Simulation summary

Sn2GeSiO8 (Pm) by r2SCAN meta-GGA => volume 10 Å³/atom
ordered ZnSi0.5Ge0.5As2 (Pc) by DFT-LDA => volume 21 Å³/atom
ilmenite-type ZnSiO3 (R-3) by DFT (PBEsol) => volume 9 Å³/atom [expt.: ZnSiO3 (C2/c): volume 11.05 Å³/atom (diffraction)]
TiNbAl4 intermetallic (F222) by MACE-MPA-0 (machine-learned potential) => volume 17 Å³/atom
WSiC2 (P63mc) by CHGNet 0.3.0 (machine-learned potential) => volume 12 Å³/atom
NaCl-type stannous selenide by DFT (PBE) => volume 28 Å³/atom [expt.: volume 27.27 Å³/atom (diffraction)]
ordered GaSe0.25S0.75 (P-6m2) by PBE+D3(BJ) => volume 22 Å³/atom
Cd5STe4 (R3m) by DFT (PBE) => volume 34 Å³/atom
ordered In0.25Ga0.25Al0.5P (P3m1), +1.5% biaxial strain in the (0001) plane by GFN1-xTB (tight binding) => volume 23 Å³/atom
InGaAlN3 (Imm2) by DFT (PBEsol) => volume 12 Å³/atom
In2GaAlAs4 (Pm), +1% biaxial strain in the (001) plane by SevenNet-0 (machine-learned potential) => volume 27 Å³/atom
LiAg2Al (P4/mmm), P4/mmm order with 67% unlike pairs by DFT (PBE) => volume 16 Å³/atom [expt.: LiAg2Al (Fm-3m): volume 15.74 Å³/atom (diffraction)]
ScTaNb2Mn2 (Imm2), at 10 GPa by revPBE => volume 16 Å³/atom
ordered Hf0.2Zr0.8O2 (R-3m), at 5 GPa by r2SCAN meta-GGA => volume 11 Å³/atom
AlGaN2 (P3m1) by MACE-MPA-0 (machine-learned potential) => volume 11 Å³/atom
ordered In0.6Ga0.2Al0.2Sb (P1), P1 order with 40% unlike pairs by DFT (PBE) => volume 34 Å³/atom